When rs-ZnO with 8.33 cation% Li and 8.33 cation% Y (fully relaxed, single Zn₄₀Li₄Y₄O₄₈ SQS) is calculated with LDA (remark: not checked against measurements), the lattice parameter a is 4.260 Å.
Measurements on SiO2 (P42/mnm) find a = 4.179, c = 2.665 Å (powder). When tetragonal silicon dioxide (SiO₂) (P4₂/mnm) (structure type: rutile) is calculated with RPBE, the lattice parameter a is 4.272 Å and the lattice parameter c is 2.697 Å.
When rocksalt-structured ZnS with substitutional Mg at a cation fraction of 41.7% (fully relaxed, single Zn₂₈Mg₂₀S₄₈ SQS) is calculated with r²SCAN (remark: not checked against measurements), the lattice parameter a is 5.125 Å.
When NaTaO₃ perovskite (orthorhombic Pnma film, (110) epitaxy, isotropic in-plane strain -2%, pseudocubic axes b ≥ a) is calculated with LDA (remark: not checked against measurements), the lattice parameter a is 3.841 Å, the lattice parameter b is 3.841 Å, the lattice parameter c is 3.770 Å, the cell volume per formula unit is 55.57 Å3, the average cation–anion–cation bond angle between linked octahedra is 152.6 ° and the largest departure of a unit-cell angle from 90° is 2.1 °.
We ran optB88-vdW on P (Cmce) (black-phosphorus-type structure, axes a < c < b) and found that its lattice parameter a is 3.338 Å, its lattice parameter b is 10.724 Å and its lattice parameter c is 4.471 Å.
We ran r²SCAN+rVV10 on 1 Sc_Mg + 1 N_O in 16-formula-unit rock-salt MgO (lowest-energy configuration found, zero stress, space group I4mm, pseudocubic axes with a ≤ b ≤ c) (remark: not checked against measurements) and found that its lattice parameter a is 4.218 Å, its lattice parameter b is 4.218 Å, its lattice parameter c is 4.220 Å and its cell volume per formula unit is 18.77 Å3.
We ran PBEsol on NaCl-type MgO with 2 Hf on Mg sites and 2 vacant Mg sites in 16 formula units (lowest-energy configuration found, zero stress, space group C2/m, pseudocubic axes with a ≤ b ≤ c) (remark: not checked against measurements) and found that its lattice parameter a is 4.170 Å, its lattice parameter b is 4.298 Å, its lattice parameter c is 4.298 Å, its cell volume per formula unit is 19.25 Å3 and its largest departure of a unit-cell angle from 90° is 0.2 °.
When beryllium and zirconium co-doped zinc blende AlN, 12.5 at.% Be and 12.5 at.% Zr on the cation sublattice (fully relaxed, single Al₃₆Be₆Zr₆N₄₈ SQS) is calculated with PBEsol (remark: not checked against measurements), the lattice parameter a is 4.407 Å.
When zinc-blende AlN doped with 12.5% Ca on the cation sublattice and compensated by 4.17% vacancies on the N sublattice (fully relaxed, single Al₄₂Ca₆N₄₆ SQS) is calculated with PBEsol (remark: not checked against measurements), the lattice parameter a is 4.475 Å.
We ran PBEsol on wurtzite GaN with Be on 4.17% of the cation sites and Si on 4.17% of the cation sites (stress-free, one quasi-random Ga44Be2Si2N48 cell) (remark: not checked against measurements) and found that its lattice parameter a is 3.158 Å and its lattice constant c is 5.146 Å.
We ran r²SCAN+rVV10 on rs-AlN with 8.33 cation% In and 8.33 cation% La (fully relaxed, single Al₄₀In₄La₄N₄₈ SQS) (remark: not checked against measurements) and found that its lattice parameter a is 4.274 Å.
When magnesium and hafnium co-doped zinc blende Al₀.₇₅Sc₀.₂₅N, 8.33 at.% Mg and 8.33 at.% Hf on the cation sublattice (fully relaxed, single Al₂₈Sc₁₂Hf₄Mg₄N₄₈ SQS) is calculated with r²SCAN+rVV10 (remark: not checked against measurements), the lattice parameter a is 4.564 Å.
When zinc-blende GaN doped with 18.8% Mg on the cation sublattice and compensated by 6.25% vacancies on the N sublattice (fully relaxed, single Ga₃₉Mg₉N₄₅ SQS) is calculated with r²SCAN (remark: not checked against measurements), the lattice parameter a is 4.566 Å.
When Al₀.₇₅Sc₀.₂₅N in the sodium chloride structure with Hf occupying 4.17% of the cation positions and C occupying 4.17% of the anion positions (fully relaxed, single Al₃₄Sc₁₂Hf₂C₂N₄₆ SQS) is calculated with r²SCAN (remark: not checked against measurements), the lattice parameter a is 4.213 Å.
When polar orthorhombic (Pca21) ZrO2 with Zn on 6.25% of the cation sites and Mo on 6.25% of the cation sites (stress-free, one quasi-random Zr28Zn2Mo2O64 cell) is calculated with PBEsol (remark: not checked against measurements), the lattice parameter a is 5.252 Å, the lattice constant b is 5.028 Å and the lattice constant c is 5.059 Å.
We ran PBEsol on polar orthorhombic Hf₀.₇₅Zr₀.₂₅O₂ (space group 29) with cation-site Al at 6.25% and compensating O vacancies on 1.56% of the O sublattice (fully relaxed, single Hf₂₃Zr₇Al₂O₆₃ SQS) (remark: not checked against measurements) and found that its lattice parameter a is 5.226 Å, its lattice constant b is 5.005 Å and its lattice constant c is 5.038 Å.